{"formula": "demicheleite-(Cl) (BiSCl)", "xc": "LAK", "calculated bandgap energy [eV]": 2.4, "experiment": "band gap = 1.89 eV (experimental value quoted from Springer Materials)"}
{"formula": "monoclinic CuF2", "xc": "optB86b-vdW", "calculated bandgap energy [eV]": 0.5}
{"formula": "pyrite-type OsS2", "xc": "HSE06+D3", "formation enthalpy [eV/atom]": -0.7, "experiment": "formation enthalpy = -0.504 eV/atom (298 K)"}
{"formula": "cubic RhSb3", "sg": "Im-3", "xc": "RPBE", "calculated bandgap energy [eV]": 0.0}